compound & space group & case & method & remark & result & measured \\
\hline
ScGe2SbTe5 & P3m1 & +1.5% biaxial strain in the (0001) plane & GLLB-SC & - & mean electron effective mass 0.27 m_e & - \\
InGaSSe & P$\bar{6}$m2 & -1% isotropic strain within the (0001) plane & HSE06@PBE & - & theoretical smallest direct gap 1.526 eV & - \\
Y2Bi2Se3Te3 & Cm & -1.5% biaxial strain in the (100) plane & r2SCAN+D3(BJ) & - & lattice constant a 20.53 Å; lattice constant b 4.177 Å; lattice constant c 7.227 Å; density 6.559 g/cm³; mean distance to the nearest neighbour 2.913 Å; shortest distance from Te to its first shell of neighbours 2.974 Å & - \\
ordered SnS$_{0.5}$Se$_{1.5}$ & P3m1 & at 1.5 gigapascals & PBE+D3(BJ) & - & lattice constant a 3.772 Å; lattice constant c 11.52 Å; density 5.925 g/cm³; mean distance to the nearest neighbour 2.672 Å; shortest distance from Sn to its first shell of neighbours 2.613 Å; longest distance from Sn to its first shell of neighbours 2.706 Å & - \\
InGa5Al2N8 & I-4m2 & +1% biaxial strain in the (001) plane, other dimensions held & DFT-PBEsol & - & hole mass (harmonic mean over directions) 0.408 m_e; energy relative to the unstrained cell 2.709 meV/atom; mean in-plane stress, positive in tension 3.854 GPa & - \\
Rb$_{2}$PbCuBr$_{6}$ (rubidium lead copper bromide) & Fm$\bar{3}$m & - & DFT-PBEsol & - & theoretical band gap 0.00 eV & - \\
Ga2PSb & P3m1 & - & DFT-PBEsol & doubtful & density of states within about 0.2 eV of the Fermi level 0.053 states/eV per atom & - \\
TiRu$_{3}$O$_{8}$ (titanium ruthenium oxide) & C2/m & uniaxial strain ε = -2% along [001] & DFT (r2SCAN) & - & theoretical band gap 0.00 eV & - \\
monoclinic HfO$_{2}$ & P2$_{1}$/c & - & PBE+D3(BJ) & - & formation energy -3.53 eV/atom & formation enthalpy -1113 kJ/mol (monoclinic, 298 K) \\
RbCaF$_{3}$ (rubidium calcium fluoride) & Pm$\bar{3}$m & - & DFT (r2SCAN) & - & density 3.418 g/cm³; mean distance to the nearest neighbour 2.414 Å; lattice constant a 4.459 Å; mean distance from the Rb site to its 12 nearest neighbours 3.153 Å & density 3.429 g/cm³ (cubic perovskite, 298 K, X-ray density), a = 4.452 Å (cubic perovskite, X-ray powder diffraction) \\
LaSi$_{6}$ (lanthanum silicide) & P4/nbm & - & MACE-MPA-0 (machine-learned potential) & - & formation energy -0.03 eV/atom & - \\
Hg$_{2}$Sb$_{2}$Te$_{5}$ & P$\bar{3}$m1 & - & PBE+D3(BJ) & doubtful & density of states within about 0.2 eV of the Fermi level 0.252 states/eV per atom & - \\
Cs$_{2}$Au$_{2}$I$_{3}$Cl$_{3}$ & Fmm2 & - & DFT-PBE & - & longest distance from Au to its first shell of neighbours 2.710 Å & - \\
NiGe (nickel germanide) & Pmmn & - & RPBE & doubtful: it includes the strain energy of another functional's geometry & formation energy -0.18 eV/atom & - \\
ordered Hg$_{0.8}$Zn$_{0.2}$S & R3m & -2.4% (10$\bar{1}$0) biaxial strain, out-of-plane dimension fixed & PBE+D3 & - & energy relative to the unstrained cell 13.00 meV/atom; mean in-plane stress, positive in tension -3.681 GPa & - \\
ordered Ge$_{0.375}$Si$_{0.625}$ & P3m1 & -3% isotropic strain within the (0001) plane & GFN1-xTB (tight binding) & - & volume 21.8 Å³/atom & - \\
rock-salt YAs & - & at 3 gigapascals & DFT-PBE & - & theoretical band gap 0.00 eV & - \\
ordered CdSe$_{0.25}$S$_{0.25}$Te$_{0.5}$ & Pm, No. 6 & -1.2% (001) biaxial strain & hybrid DFT (HSE06) & - & theoretical band gap 0.69 eV & - \\
hexagonal WO3 & P6/mmm & - & WC & - & volume 15.0 Å³/atom & volume 14.99 Å³/atom (diffraction) \\
Bi4PO4I & C2/m & +1% biaxial strain in the (010) plane & DFT-PBEsol & doubtful: the gap is so narrow that the bands may be inverted & hole mass (harmonic mean over directions) 0.463 m_e & - \\
BaMg$_{4}$Si$_{3}$ (barium magnesium silicide) & P4/mmm & - & DFT (LDA) & doubtful: it includes the strain energy of another functional's geometry & formation energy -0.34 eV/atom & - \\
AgO (silver oxide) & P4$_{2}$/mmc & -1.6% isotropic strain within the (001) plane & DFT-PBEsol & - & lattice constant a 3.175 Å; lattice constant c 5.572 Å; density 7.324 g/cm³; mean distance to the nearest neighbour 2.112 Å; shortest distance from O to its first shell of neighbours 2.112 Å; longest distance from O to its first shell of neighbours 2.112 Å & unstrained AgO (P21/c): density 7.4 g/cm³ (pycnometer) \\
ScIn3O6 & R3 & - & DFT (LDA) & doubtful: it includes the strain energy of another functional's geometry & formation energy -2.31 eV/atom & - \\
rock-salt InN & Fm-3m & -0.75% biaxial strain in the (001) plane & DFT (LDA) & - & volume 12.2 Å³/atom & unstrained InN (P63mc): volume 15.39 Å³/atom (diffraction) \\